DFT results

Calculations on Sr$_3$N$_2$ [No. 167] with r²SCANh yield a calculated smallest direct gap of 1.217 eV.
With HSE12s, we obtain for BSe [No. 166] a calculated smallest direct gap of 4.001 eV.
With DD-RSH-CAM, we obtain for gamma-Si3N4 [Fd-3m] (+3% biaxial strain in the (111) plane, other dimensions held) a calculated smallest direct gap of 4.688 eV and an optical transition energy (median) of 11.85 eV. In experiments on unstrained Si3N4 (cubic spinel, Fd-3m), the band gap is 4.8 eV (powder, soft X-ray absorption and emission spectroscopy).
Calculations on ordered CdS$_{0.5}$Se$_{0.5}$ [No. 156] (+1.12% shear deformation between [11$\bar{2}$0] and [1$\bar{1}$00]) with r²SCAN yield a calculated smallest direct gap of 1.141 eV.
With HSE06, we obtain for BaSi2 [P4332] (+2.4% biaxial strain in the (001) plane) a calculated smallest direct gap of 0.358 eV, a strain-induced change in total energy of 8.908 meV per atom and a mean biaxial stress (tension positive) of 2.334 GPa. In experiments on BaSi2 (Pnma), the smallest direct gap is 1.39 eV (film, 500 nm, 295 K, direct absorption edge from photocurrent spectrum).
With DD-r²SCANH, we obtain for NaGaO$_2$ [No. 166] (lattice fixed to that of AgGaO$_2$) a calculated smallest direct gap of 3.899 eV.
Calculations on AgBC4N4 [P-43m] (+1.6% biaxial strain in the (001) plane, other dimensions held) with r²SCAN yield a calculated smallest direct gap of 4.668 eV.
Calculations on ordered Mg$_{0.2}$Zn$_{0.8}$S$_{0.8}$Te$_{0.2}$ [No. 44] with M05 yield a calculated smallest direct gap of 3.153 eV.
With HSE06+D3, we obtain for CO$_2$ [No. 136] a calculated smallest direct gap of 8.736 eV and an energy per atom referenced to the Pnma structure of -4.53 meV per atom.
With HSE06, we obtain for ordered Ge$_{0.25}$Si$_{0.75}$O$_2$ [No. 65] a calculated smallest direct gap of 5.986 eV.
Calculations on Sc$_2$O$_3$ [No. 12] (+1.2% shear deformation between [001] and [010]) with SOGGA11 yield a calculated smallest direct gap of 4.102 eV. Experiment gives unstrained Sc2O3 (Ia-3) a band gap of 5.9 eV (single crystal).
With HSE06, we obtain for rock-salt LaN (P = 9 GPa) (remark: doubtful: the result may have an error that comes from the set-up or the analysis) a calculated smallest direct gap of 0.469 eV.
Calculations on C9H5F3MoO3 [P1] with LDA yield a calculated smallest direct gap of 3.045 eV.
Calculations on Mg$_2$SnCdSe$_4$ [No. 12] ((010) biaxial strain, ε = +0.75%) with LDA yield a calculated smallest direct gap of 1.466 eV.
Calculations on In$_2$AlP$_2$As [No. 156] (biaxially strained by +1.6% in the (0001) plane, cell otherwise fixed) with r²SCAN yield a calculated smallest direct gap of 0.943 eV.
With HSE06+D3, we obtain for C$_6$H$_7$FO$_3$ [No. 1] (P = 2 GPa) a calculated smallest direct gap of 6.878 eV and a m$_h$* (harmonic average over directions) of 6.069 m0.